Compound & Symmetry & Case & Method & Remark & Result & measured \\
\hline
Ca4PBr5 & C2/m & (010) surface, 8.3 Å film & DFT-PBEsol & - & E$_{vac}$ − E$_{VBM}$ 4.28 eV & - \\
Ag$_{6}$AsPSe$_{8}$ & #6 & - & evGW0@r2SCAN & - & calculated E$_{gap}$ 1.02 eV & - \\
Ca$_{3}$GeS$_{4}$ & #25 & - & GW (G0W0@r2SCAN) & - & calculated widest DOS gap near the Fermi level E$_{F}$ 1.745 eV; calculated HOMO-LUMO gap 1.745 eV & - \\
HfTi4C5 & C2/m & - & DFT-PBEsol & - & electronic DOS in a window of about ±0.2 eV centered on the Fermi energy 0.150 states/eV per atom & - \\
indium(I) selenide & #194 & Pb$_{\mathrm{In}}$ center, 1-in-16 replacement & DFT (r2SCAN) & - & a-axis length 4.037 Å; cell length c 11.71 Å; doped-site bond distance d$_{avg}$, averaged over the 7 nearest neighbours 3.265 Å; volume change per atom -2.014 % & - \\
La$_{2}$Ir$_{4}$GaSi$_{3}$ & #115 & Va$_{\mathrm{Ir}}^{0}$ center (site 2 of 3), 30 atoms per supercell & hybrid DFT (HSE06) & - & electronic DOS in a window of about ±0.4 eV centered on the Fermi energy 0.449 states/eV per atom & - \\
Hf3Co2Ge3 & Cmcm & - & SOGGA & - & V/N 15.4 Å³ per atom & - \\
Sc4FeAl3 & P4/mmm & (110) surface, 11.3 Å film & DFT (r2SCAN) & doubtful: it includes the strain energy of another functional's geometry & specific surface energy 1.66 J m⁻² & - \\
barium monoaluminate & #40 & - & hybrid DFT (HSE06) & - & calculated widest DOS gap near the Fermi level E$_{F}$ 5.594 eV; calculated HOMO-LUMO gap 5.594 eV & BaAl2O4 (P63): optical gap 6.5 eV (roughly, at 10 K, by ultraviolet excitation spectroscopy, on a powder) \\
Sr$_{3}$In$_{4}$Al$_{2}$ & #12 & - & DFT-PBEsol & - & V/N 28.0 Å³ per atom & - \\
Cs$_{2}$GeF$_{2}$Br$_{3}$Cl & #42 & - & PET-MAD-S 1.6 (machine-learned potential) & - & highest phonon frequency at q = 0 for the cell used in the calculation 573.5 cm^-1 & - \\
LiLa$_{2}$FeO$_{6}$ & #148 & - & LMBJ & not the ground state & calculated widest DOS gap near the Fermi level E$_{F}$ 1.615 eV; calculated HOMO-LUMO gap 1.615 eV & - \\